PET-OMat-S (machine-learned potential) predicts that Cd₃Ni [No. 221] has a shear modulus (Hill average) of 15.53 GPa, a Young's modulus (Hill average) of 44.07 GPa, an elastic constant C11 of 95.25 GPa, an elastic constant C12 of 88.68 GPa, an elastic constant C44 of 37.47 GPa and a Poisson's ratio (Hill average) of 0.419. PBEsol gives ZnNaAgSiTe₄ [No. 82] (on the lattice of AgCuZnSiTe4) a mean distance to the nearest neighbour of 2.551 Å and a mean distance from the Na site to its 4 nearest neighbours of 2.750 Å. LDA gives RuCoBr₆ [No. 12] a net magnetic moment of 0.33 μB per atom. EAM (force field) predicts that Au₇Co [No. 225] (remark: not the ground state) has a volume of 16.3 Å³ per atom. r2SCAN+D4 gives C₁₄H₈N₂Se₃ [No. 29] (at 8 GPa) a mean electron effective mass of 1.81 electron masses. PBEsol gives Sn2Mg2SSe3 [P3m1] (on the lattice of Pb2Mg2SSe3) a hole mass (harmonic mean over directions) of 0.553 m_e. PBEsol predicts that Mn₃W₄ [No. 166] has a calculated band gap of 0.00 eV. MACE-MPA-0 (machine-learned potential) gives GaPtNiRu [No. 216] a formation energy of -0.09 eV per atom. LDA predicts that AlFe₂Re [No. 216] (on the lattice of MnFe2Al) (remark: doubtful: the run may have ended in a false, metastable or unconverged electronic or spin state) has a net magnetic moment of 0.54 μB per atom. SevenNet-0+D3(BJ) (machine-learned potential) gives C₁₈H₈N₄O₂ [No. 12] (-2% uniaxial strain along [100]) an energy relative to the unstrained cell of 0.032 meV/atom and a uniaxial stress, positive in tension of -0.107 GPa. HSE06 predicts that Hf₃SSe₂Te₃ [No. 156] (-0.8% biaxial strain in the (0001) plane) has a calculated band gap of 0.00 eV. r2SCAN+rVV10 gives C₄H₆N₆O₃ [No. 15] (remark: doubtful) a hole mass (harmonic mean over directions) of 5.549 m_e. PET-OMat-S (machine-learned potential) gives NbSiC2 [R3m] a bulk modulus of 184 GPa. HSE06+D3(BJ) predicts that C₃₆H₂₂Br₃N₁₀ [No. 2] has a volume of 12.0 Å³ per atom. Experimentally, it has a volume of 12.88 Å³/atom (293 K, diffraction). r2SCAN+D3(BJ) gives S [No. 14] (-3.6% uniaxial strain along [001]) a volume of 24.7 Å³ per atom. Experiment gives unstrained S (Fddd) a volume of 25.78 Å³/atom (diffraction). r2SCAN gives Ag₅Pt₃ [No. 65] a formation energy of 0.00 eV per atom. PBEsol+SOC gives FeCo2PtNi4 [Pmmm] a net magnetic moment of 1.12 μB per atom. LDA gives Sr2Ir4CuSb3 [P-4m2] a calculated band gap of 0.00 eV. r2SCAN predicts that Al₂Au₂Ni₂ZrHf [No. 156] has a volume of 16.3 Å³ per atom. LAK gives Bi6O8Se [R-3] (on the lattice of Bi6O8S) a calculated smallest direct gap of 2.499 eV. HSEsol predicts that Ta2PdS6 [C2/m] (+3% biaxial strain in the (100) plane) has a calculated band gap of 0.51 eV. Measurements on Ta2PdS6 (C2/m) find a band gap of 0.82 eV (nanostructure, 3 layers). MACE-MPA-0 (machine-learned potential) predicts that SnY₄Te₄ [No. 12] has a shear modulus (Hill average) of 24.17 GPa, a Young's modulus (Hill average) of 58.76 GPa, a Poisson's ratio (Hill average) of 0.215, a longitudinal speed of sound in a polycrystal of 3.490 km/s, a transverse speed of sound in a polycrystal of 2.102 km/s and an elastic Debye temperature of 215.3 K. HSE06+D3(BJ) gives Sn₄S₂Se₅Te [No. 156] a density of states within about 0.4 eV of the Fermi level of 0.102 states/eV per atom. PBEsol gives TiMnF₆ [No. 225] (-1.5% biaxial strain in the (111) plane) (remark: doubtful: the differences between the cells may be largely numerical noise or rounding) an orbital moment of the most magnetic element of -0.001 μB. PBEsol predicts that Sc2Nb2O7 [Fd-3m] has a volume of 11.0 Å³ per atom. GFN1-xTB (tight binding) gives SnSi5 [R32] a lowest optical phonon at the zone centre (negative if imaginary) of 57.11 cm⁻¹. rev-vdW-DF2 gives NS [No. 14] (remark: doubtful) a mean electron effective mass of 2.13 electron masses. r2SCAN+D3(BJ) gives CaSrRb₂AsP [No. 6] (+3% uniaxial strain along [100], other dimensions held) a hole mass (harmonic mean over directions) of 1.234 m_e. LDA predicts that hexagonal close-packed Al has a longitudinal speed of sound in a polycrystal of 6.148 km/s, a transverse speed of sound in a polycrystal of 2.707 km/s and an elastic Debye temperature of 362.6 K. Experiment gives Al (Fm-3m) a longitudinal speed of sound of 6260 m/s (from measured elastic properties) and a transverse speed of sound of 3040 m/s (298 K, rolled). Experiment gives Al (fcc, Fm-3m) a Debye temperature of 390 K (calorimetric, approximate). r2SCAN predicts that Ba₄AsTe₂Br [No. 139] has an elastic constant C13 of 11.20 GPa, an elastic constant C33 of 53.31 GPa, an elastic constant C44 of 11.57 GPa, a Poisson's ratio (Hill average) of 0.257, a longitudinal speed of sound in a polycrystal of 3.285 km/s and a transverse speed of sound in a polycrystal of 1.879 km/s. SOGGA11 gives In₃NiSc₄ [No. 123] (spins alternating (100) planes) a density of states within about 0.4 eV of the Fermi level of 0.820 states/eV per atom, a largest spin moment on one atom of 0.000 μB and an energy relative to the ferromagnetic start of 24.61 meV per Ni atom. HSE06 gives Y4SnPTe2 [Imma] a volume of 27.9 Å³ per atom.